Calculated properties

AlKSiO4 (I-4), +3.6% (110) biaxial strain / MACE-MPA-0 (machine-learned potential) / volume per atom 16.7 A^3/atom [experimental value: unstrained AlKSiO4 (P63): volume = 14.35 Å³/atom (diffraction)]
FeSe (P63/mmc) / OFR2 (remark: doubtful) / volume per atom 15.5 A^3/atom [experimental value: volume = 17.02 Å³/atom (diffraction)]
BiOF (R-3m) / HSE / volume per atom 15.6 A^3/atom [experimental value: BiOF (P4/nmm): volume = 14.57 Å³/atom (diffraction)]
LaCu (P63/mmc) / rSCAN / volume per atom 25.2 A^3/atom
SnPbSe2 (P4/mmm), -1.6% (001) biaxial strain / GGA-PBEsol / volume per atom 26.6 A^3/atom
ZnRuNbHf (I4/mmm) / optB86b-vdW / volume per atom 16.6 A^3/atom
InMo3 (Pm-3n) / GGA-PBEsol / volume per atom 16.2 A^3/atom
Ir2ZnGa (I4/mmm) / r²SCAN / volume per atom 13.6 A^3/atom
CuYS2 (P2/m) / mBEEF / volume per atom 20.7 A^3/atom [experimental value: CuYS2 (Pnma): volume = 21.06 Å³/atom (diffraction)]
body-centered cubic Rb / GGA-PBEsol / volume per atom 86.0 A^3/atom [experimental value: volume = 88.70 Å³/atom (90 K, diffraction)]
VNb5 (C2/m) / PET-OMAD-S (machine-learned potential) / volume per atom 16.8 A^3/atom
BaZn2Ni (R3m) / OFR2 / volume per atom 21.8 A^3/atom
PtZrGeSi (Pmn21) / HSE12s / volume per atom 16.7 A^3/atom
Ga4Cu2As2SeS3 (C2) / r²SCAN / volume per atom 20.5 A^3/atom
AlNaS2 (P-3m1) / r²SCAN / volume per atom 17.8 A^3/atom
BAl3Sb4 (R3m) / r²SCAN / volume per atom 26.7 A^3/atom